First-principles data

1. CuHfPdPt (space group I-4m2), +1.6% biaxial strain in the (001) plane: r²SCAN+SOC density of states within about 0.2 eV of the Fermi energy 0.361 states/eV per atom, average vF 5.650 10⁵ m/s, mean in-plane stress σ∥ (positive = tensile) 3.521 GPa
2. Al4LaRhSi2 (space group P4/mmm), on the lattice of SrRhAl4Si2: DFT (PBEsol) density of states within about 0.2 eV of the Fermi energy 0.316 states/eV per atom
3. AuInNi (space group F-43m): PET-OMat-S (machine-learned potential) compression modulus 100 GPa
4. CrNiSe2 (space group P-31m), on the lattice of TiCrSe2: r2SCAN meta-GGA net magnetic moment μ 1.30 μB/atom
5. Ni3PdIn4 (space group Im-3m): MACE-MPA-0 (machine-learned potential) volume per atom 16.3 Å3/atom
6. AgBi2CuO4 (space group C2/m): PBEsol0 volume per atom 17.1 Å3/atom
7. Ru2CuAl (space group P4mm): HSE06 hybrid DFT density of states within about 0.2 eV of the Fermi energy 0.309 states/eV per atom, average vF 2.981 10⁵ m/s
8. MgS4Zn3 (space group P-43m), -4.5% biaxial strain in the (001) plane: evGW0@PBEsol theoretical VBM–CBM gap 3.76 eV [measured: Zn0.75Mg0.25S (alloy, P63mc): band gap = 3.95 eV (film, 300 K, optical transmission)]
9. InGaN2 (space group P3m1), at 6 GPa: PET-OMAD-S (machine-learned potential) mean phonon thermal conductivity κph at a temperature of 300 K 77.04 W/(m K), basal-plane (⊥ c) lattice thermal conductivity at T = 300 K 82.71 W/(m K), c-axis lattice thermal conductivity at 300 K 65.70 W/(m K), isotropic average of the lattice thermal conductivity tensor at 300 K in the absence of isotopic disorder 80.78 W/(m K)
10. O2Zr (space group Pbca): r2SCAN meta-GGA (remark: without LO-TO splitting) ω_max(Γ) 791 cm^-1 [measured: O2Zr (monoclinic, P21/c): highest zone-centre phonon = 753 cm⁻¹ (powder, Raman spectroscopy)]
11. As2BaNiRu (space group I-4m2): HSEsol+SOC volume per atom 19.6 Å3/atom
12. AgLiO4Sr2 (space group P4/mmm), -3% uniaxial strain along [001]: HSE06 hybrid DFT (remark: without LO-TO splitting) ω_max(Γ) 596 cm^-1
13. HfIr2Mg (space group Fm-3m), on the lattice of MgTiIr2: DFT (PBEsol) density of states within about 0.2 eV of the Fermi energy 0.073 states/eV per atom
14. Al4Co3Pt (space group P4/mmm): PET-OMat-S (machine-learned potential) G_VRH 88.41 GPa, E_Hill 227.5 GPa, C11 301.0 GPa, C12 84.94 GPa, C13 149.4 GPa, C33 228.3 GPa
15. GaInO7Zn4 (space group P6_3/mmc), -1.2% biaxial strain in the (0001) plane: r2SCAN meta-GGA energy relative to the unstrained structure 3.053 meV/atom, mean in-plane stress σ∥ (positive = tensile) -3.529 GPa
16. Ba2Bi2O2S2Te (space group C2/m): DFT-LDA (remark: doubtful: it includes the strain energy of another functional's geometry) ΔEf -1.62 eV atom⁻¹